PW91 gives diamond (C) a volume per atom of 6 A^3/atom. As measured, it has a volume of 5.67 Å³/atom (diffraction).